r2SCAN+rVV10 run on CuZn2CoMg2 in C2/m, monoclinic finished: V/N = 14 A^3/atom
SOGGA run on Ge7C in Amm2, -1.6% biaxial strain in the (001) plane finished: DOS within ~0.2 eV of E_F = 0.127 states/eV per atom, E(ε) − E(0) = 4.422 meV/atom, mean in-plane normal stress in the tension-positive convention = -2.266 GPa
r2SCAN+SOC run on Ga2Zn2AlBa in P-3m1, trigonal finished: calculated band-gap energy = 0.0 eV
DFT-LDA run on MoTaHf2S4Se4 in C2/m, monoclinic (remark: not the ground state) finished: DOS within ~0.4 eV of E_F = 0.550 states/eV per atom, maximum local spin moment = 0.000 μB
DFT (PBEsol) run on AgW4 in I4/mmm, tetragonal finished: lowest optical phonon frequency at Γ (imaginary shown as negative) = 94.69 cm-1, phonon contribution to the basal-plane electrical resistivity at 300 K = 102.5 μΩ cm, phonon-limited resistivity along the c axis at 300 K = 73.86 μΩ cm, electron-phonon coupling constant λ = 1.521, electronic MFP λ_e (T = 300 K) = 2.084 nm
DFT (PBEsol) run on B5PAsSb3 in R3m, rhombohedral, (10-10)-plane biaxial strain: +1.5% (remark: without LO-TO splitting) finished: maximum zone-center phonon frequency (no LO-TO splitting) = 726 cm-1
DFT (PBEsol) run on Si2CGe in Fmm2, orthorhombic finished: V/N = 16 A^3/atom
PET-OMAD-S (machine-learned potential) run on InCu4Au in P3m1, trigonal (remark: without LO-TO splitting) finished: maximum zone-center phonon frequency (no LO-TO splitting) = 238 cm-1
QSGW run on MgTe in Fm-3m, at 1 GPa finished: calculated direct gap E_g,dir = 3.745 eV; vs experiment: MgTe (F-43m) at ambient pressure: band gap = 3.6 eV
HSE06 hybrid DFT run on Y2SrF8 in C2/m, monoclinic finished: calculated band-gap energy = 9.4 eV
HSEsol run on Ga2O3 in P6_3/mmc, hexagonal (remark: doubtful: it includes the strain energy of another functional's geometry) finished: ΔE relative to C2/m = 81.82 meV/atom
SevenNet-l3i5 (machine-learned potential) run on SnPbS3 in C2/m, monoclinic finished: V/N = 26 A^3/atom
r2SCAN+rVV10 run on WTiSSe3 in P3m1, trigonal finished: lowest optical phonon frequency at Γ (imaginary shown as negative) = 28.32 cm-1
PET-OMAD-S (machine-learned potential) run on MgKAs in P4/nmm, tetragonal finished: E_form = -0.7 eV/atom
MACE-MPA-0 (machine-learned potential) run on BaNiSn2Ge in I4mm (remark: without LO-TO splitting) finished: maximum zone-center phonon frequency (no LO-TO splitting) = 209 cm-1
r2SCAN meta-GGA run on IrMo3 in Pm-3n, cubic, uniaxial [111] strain of +1% (remark: without LO-TO splitting) finished: maximum zone-center phonon frequency (no LO-TO splitting) = 267 cm-1
HISS+SOC run on YInSc2Te2 in P4mm, +1.6% biaxial strain in the (001) plane finished: DOS within ~0.2 eV of E_F = 0.490 states/eV per atom, E(ε) − E(0) = 3.429 meV/atom, mean in-plane normal stress in the tension-positive convention = 1.407 GPa
r2SCAN meta-GGA run on NbAu3Te4 in P-43m, cubic (remark: doubtful) finished: electron effective mass = 1.14 m₀
WC run on LaNaSe2 in R-3m, rhombohedral finished: electron effective mass = 0.57 m₀
DFT (PBEsol) run on BaCuZnIn in R3m, on the lattice of BaPtZnIn finished: bulk resistivity × MFP, basal plane = 14.65 10⁻¹⁶ Ω m², ρλ along the c-axis = 19.79 10⁻¹⁶ Ω m²
r2SCAN meta-GGA run on HgZnMgO3 in P2/m, monoclinic finished: calculated band-gap energy = 1.3 eV
HSE06 hybrid DFT run on AlPdCaSi2 in I-4m2, tetragonal, (100)-plane biaxial strain: +3.6% finished: V/N = 18 A^3/atom
r2SCAN meta-GGA run on rhombohedral GaLaO3, uniaxial [0001] strain of -2% (remark: without LO-TO splitting) finished: maximum zone-center phonon frequency (no LO-TO splitting) = 727 cm-1
PET-MAD-S 1.6 (machine-learned potential) run on TiCs2Se3 in Cmcm, orthorhombic, (010)-plane biaxial strain: +2% (remark: without LO-TO splitting) finished: maximum zone-center phonon frequency (no LO-TO splitting) = 351 cm-1
DFT (PBEsol) run on IrRu2MnV2 in I4/mmm, tetragonal (remark: not the ground state) finished: total magnetic moment per atom = 0.8 μB per atom
DFT (PBEsol) run on Ti2Ru3PtAl2 in P4/mmm finished: DOS within ~0.2 eV of E_F = 0.267 states/eV per atom, G_Hill = 108.6 GPa, isotropic Young's modulus in the Voigt–Reuss–Hill (VRH) scheme = 280.6 GPa, elastic tensor component C11 = 375.8 GPa, elastic tensor component C12 = 159.2 GPa, elastic tensor component C13 = 135.5 GPa
DFT (PBEsol) run on Ag2Li2SeTe in P-6m2, hexagonal finished: E_form = -0.5 eV/atom
rVV10 run on SnZr2S2Se4 in P3m1, trigonal finished: V/N = 25 A^3/atom
PET-OMAD-S (machine-learned potential) run on Ba2SrCu3O6 in C2/m, +1.6% biaxial strain in the (100) plane (remark: without LO-TO splitting) finished: maximum zone-center phonon frequency (no LO-TO splitting) = 420 cm-1
DFT (PBEsol) run on CuAu-ordered InCuS2 in P-4m2, tetragonal finished: E_form = -0.5 eV/atom; vs experiment: InCuS2 (I-42d): formation enthalpy = -222 kJ/mol (give or take 0.034, from 902 to 1,110 K, by Knudsen-cell mass spectrometry)
rSCAN run on AlNaS2 in I-4m2, tetragonal (remark: doubtful: it includes the strain energy of another functional's geometry) finished: E_form = -1.4 eV/atom
r2SCAN meta-GGA run on Sb2ScAlO6 in R3m, rhombohedral finished: low-frequency dielectric constant = 13